DFT results

GW (G₀W₀@PBE) gives BeSeO4 (I-4) a theoretical smallest direct gap of 7.738 eV.
PBE0@PBE predicts that Al1 Ga1 O4 Zn1 (No. 74) (biaxially strained by +4.5% in the (100) plane) has a theoretical smallest direct gap of 4.963 eV.
PBE0@PBE gives F2 Ge1 (No. 62) a theoretical smallest direct gap of 6.312 eV.
HSE06@PBE predicts that C1 K4 Pb1 Se1 (No. 160) has a theoretical smallest direct gap of 1.727 eV.
When Se2 Zr1 (P-3m1) is measured, the smallest direct gap is 1.61 eV. r2SCAN0 predicts that Se2 Zr1 (No. 137) has a theoretical smallest direct gap of 2.135 eV.
Experimentally, Al2 Ga1 N3 (alloy, P63mc) has a band gap of 4.87 eV (film, optical transmittance and reflectance). GW (G₀W₀@PBEsol) predicts that Al2 Ga1 N3 (No. 164) has a theoretical smallest direct gap of 5.543 eV.
Measurements on CdSe (P63mc) find a band gap of 1.7 eV (bulk). r2SCAN meta-GGA predicts that wurtzite CdSe has a theoretical smallest direct gap of 1.105 eV.
vdW-DF-C09 gives Bi4 Sn1 Te7 (No. 164) (biaxially strained by +2.4% in the (0001) plane) a theoretical smallest direct gap of 0.222 eV.
HSE06@PBE gives Rb2AgInCl6 double perovskite (Fm-3m) a theoretical smallest direct gap of 2.358 eV.
DFT-LDA predicts that B2 Ga2 In1 N5 (No. 119) has a theoretical smallest direct gap of 1.715 eV.
DFT-LDA predicts that Co1 Ge1 Mg1 O4 (No. 74) (biaxially strained by +1% in the (010) plane) has a theoretical smallest direct gap of 0.269 eV.
In the lab, HgTe (F-43m) shows a band gap of 0 eV (a semimetal, at an unstated temperature). HSE06@PBE gives cinnabar HgTe (P3121) a theoretical smallest direct gap of 0.913 eV.
LAK predicts that Ba2TiSnO6 (P4/mmm) has a theoretical smallest direct gap of 3.417 eV.
BLYP gives SrSc2TiO6 (R32) a theoretical smallest direct gap of 2.293 eV.
DFT (PBE) gives As2 Ge2 Te5 (No. 164) (biaxially strained by -2% in the (0001) plane) a theoretical smallest direct gap of 0.418 eV.
PBE0 gives Ag2 La2 O10 Si3 (No. 139) a theoretical smallest direct gap of 3.896 eV.
GW (G₀W₀@PBEsol) gives ordered W<sub>0.5</sub>Mo<sub>0.5</sub>O<sub>2</sub> (No. 187) (+1% axial strain along [1-100] at fixed cross-section) a theoretical smallest direct gap of 2.009 eV.
As measured, unstrained W0.5Mo0.5Se2 (alloy, P63/mmc) has a smallest direct gap of 1.6 eV (80 K, reflectance). GFN1-xTB (tight binding) predicts that ordered W<sub>0.5</sub>Mo<sub>0.5</sub>Se<sub>2</sub> (No. 187) (biaxially strained by -0.75% in the (0001) plane) has a theoretical smallest direct gap of 1.360 eV.
As measured, unstrained Ba2YNbO6 (Fm-3m) has a band gap of 3.8 eV (powder, diffuse reflectance). DFT (PBE) gives Ba2YNbO6 (Fm-3m) (+1.5% biaxial strain in the (110) plane) a theoretical smallest direct gap of 2.889 eV.
HSE06+D3(BJ) gives As1 Ga1 In1 P1 (No. 156) a theoretical smallest direct gap of 0.665 eV.
Experimentally, In1 S1 (Pnnm) has a smallest direct gap of 2.44 eV (single crystal, 300 K, optical measurements). HSE06@PBE gives In1 S1 (No. 160) a theoretical smallest direct gap of 1.554 eV.
GLLB-SC predicts that ordered Ge<sub>1.5</sub>Si<sub>1.5</sub>N<sub>4</sub> (No. 174) has a theoretical smallest direct gap of 5.148 eV.
HSE06@PBE gives O2 Pb1 Sn1 (No. 28) a theoretical smallest direct gap of 2.675 eV.
r2SCAN meta-GGA gives Tl3AsSe2S (Cm) a theoretical smallest direct gap of 0.981 eV.